Computed values

Q: What does r2SCAN meta-GGA give for the (110) face of cesium hexafluorosilicate (Cs2SiF6) (Fm-3m, No. 225) (film thickness 6.3 Å)?
A: The electron affinity is 0.71 eV.

Q: What does PET-MAD-S 1.6 (machine-learned potential) give for WC-type niobium nitride?
A: The volume is 11.0 Å³ per atom.
Experimentally, it has a volume of 10.44 Å³/atom (diffraction).

Q: What does MACE-MPA-0 (machine-learned potential) give for a sheet of SbGaSe2Te (R3m, No. 160) (2-layer) (remark: doubtful: it includes the strain energy of another functional's geometry)?
A: The cleavage energy is -0.01 J/m².

Q: What does DFT (PBEsol) give for Zn3CdP8 (C222, No. 21)?
A: The hole mass (harmonic mean over directions) is 0.242 m_e and the energy of mixing from CdP2 and ZnP2 in the I4122 structure is 4.291 meV/atom.

Task: estimate the RPBE result for HfTiTa4Nb2C8 (P-1, No. 2) (remark: doubtful: it includes the strain energy of another functional's geometry).
Answer: energy of formation -0.73 eV per atom

Task: estimate the DFT (PBEsol) result for Cl replacing S (Cl_S) (site 2 of 2) in Zn3SSeTe (P3m1, No. 156) (sublattice concentration 1/6) (remark: doubtful).
Answer: substitution energy 1.12 eV

Q: What does PET-OMat-S (machine-learned potential) give for a neutral B-on-P antisite defect (B_P) (next to 3 B and 1 Ga) in GaBP2 (P3m1, No. 156) (36-atom simulation cell, with respect to the elemental phases)?
A: The defect formation energy is 2.50 eV.

Task: estimate the DFT (PBE) result for Zr substituting for In in corundum-type In2O3 (R-3c) (1 in 12) (remark: doubtful: it includes the strain energy of another functional's geometry).
Answer: substitution energy -4.69 eV

Q: What does r2SCAN meta-GGA give for the (001) surface of AgAl3 (P2/c) (12.1 Å film) (remark: doubtful)?
A: The density of states within about 0.2 eV of the Fermi level is 0.384 states/eV per atom.

Task: estimate the PW91+SOC result for the (110) surface of B2 PtAl (Pm-3m) (17.3 Å film).
Answer: work function 4.68 eV

Q: What does MACE-MPA-0 (machine-learned potential) give for Ta substituting for Zr (site 1 of 2) in Zr4MoC5 (R-3m) (1 in 12)?
A: The substitution energy is 0.38 eV.

Task: estimate the DFT (PBEsol) result for a neutral Sr vacancy defect (v_Sr) in BaSr2O3 (P-3m1, No. 164) (24-atom simulation cell, with respect to the elemental phases).
Answer: defect formation energy 7.56 eV

Q: What does DFT (PBEsol) give for the (11-20) face of FePdSi4 (R-3m, No. 166) (film thickness 7.5 Å)?
A: The work function is 4.82 eV.

Task: estimate the PBE+SOC result for TaNbC2 (P4/mmm).
Answer: density of states within about 0.2 eV of the Fermi level 0.338 states/eV per atom and mean Fermi velocity 8.529 10⁵ m/s

Task: estimate the PBE+D3(BJ) result for a sheet of Bi2Te2Se (R-3m, No. 166) (number of layers: 1).
Answer: calculated band gap 0.90 eV
When Bi2Te2Se (R-3m) is measured, the band gap is 0.3 eV (n-type).

Q: What does r2SCAN meta-GGA give for the (001) face of niobium digermanide (NbGe2) (I4/mmm, No. 139) (film thickness 12.7 Å)?
A: The work function is 4.21 eV.

Q: What does DFT (PBEsol) give for Zr replacing Ti (Zr_Ti) in TiGeSi (Fdd2, No. 43) (with 12.5% zirconium)?
A: The density of states within about 0.4 eV of the Fermi level is 0.354 states/eV per atom.

Q: What does rigid-ion Morse (force field) give for the (001) face of SnGeO4 (P2_1/c, No. 14) (film thickness 7.6 Å)?
A: The surface energy is 1.95 J/m².

Q: What does DFT (PBEsol) give for Fe4Co (C2/m, No. 12) (remark: doubtful)?
A: The energy of formation is 0.09 eV per atom.

Q: What does DFT (PBE) give for a neutral O vacancy (next to 2 Ge and 1 Si) in GeSiO4 (P-421m) (24-atom cell, from the pure elements)?
A: The defect formation energy is 4.42 eV.

Task: estimate the DFT (PBEsol) result for Sc4Al3Ru (Im-3m, No. 229).
Answer: bulk modulus 100 GPa

Q: What does DFT-LDA give for the (110) surface of tetragonal SiS2 (I-42d) (9.5 Å film)?
A: The mean distance to the nearest neighbour is 2.074 Å, the distance between the film's outermost nuclei is 8.810 Å and the shortest distance between two atoms is 1.940 Å.

Task: estimate the HSE06 hybrid DFT result for a sheet of Cr2Si2Te5S.
Answer: calculated band gap 1.11 eV

Task: estimate the DFT-LDA result for Cd replacing Al (Cd_Al) (next to 2 Ir and 6 Rh) in IrRh2Al3 (C2/m, No. 12) (sublattice concentration 1/12) (remark: doubtful).
Answer: substitution energy 2.17 eV

Q: What does DFT-LDA give for ScAl5In2N8 (P2/m, No. 10) (remark: doubtful: it includes the strain energy of another functional's geometry)?
A: The energy of mixing from Sc3InN4 and Al3InN4 in the R-3m structure is 21.51 meV/atom.

Q: What does PBE+D2 give for MoCrC2 (P-3m1) (remark: doubtful: it includes the strain energy of another functional's geometry)?
A: The energy of formation is -0.03 eV per atom.

Q: What does DFT (PBEsol) give for LiNbO3-type LiOsO3 (R3c)?
A: The energy of formation is -1.41 eV per atom.

Q: What does DFT (PBEsol) give for Zn5S2Se2Te (Imm2, No. 44) (remark: doubtful)?
A: The hole mass (harmonic mean over directions) is 0.275 m_e.

Task: estimate the DFT (PBEsol) result for As substituting for Si in Ge3Si (P-4m2) (1 in 8).
Answer: lattice constant a 3.991 Å, lattice constant c 5.634 Å, mean distance from the doped site to its 4 nearest neighbours 2.510 Å and change in volume per atom 1.218 %

Q: What does PET-MAD-S 1.6 (machine-learned potential) give for a neutral C vacancy defect (v_C) (site 1 of 2) in 4H-silicon carbide (supercell size: 32 atoms, chemical potential limit: Si-rich)?
A: The defect formation energy is 3.84 eV.

Q: What does HSE06 hybrid DFT give for Si substituting for N in Al6C3N2 (R-3m) (1 in 6)?
A: The calculated gap between filled and empty levels is 0.000 eV and the largest spin moment on one atom is 0.129 μB.

Q: What does HSE06@PBE give for wurtzite magnesium oxide (P6_3mc, No. 186)?
A: The calculated widest gap near the Fermi level is 5.150 eV and the calculated gap between filled and empty levels is 5.150 eV.
Experimentally, MgO (Fm-3m) has a band gap of 7.7 eV (approximate).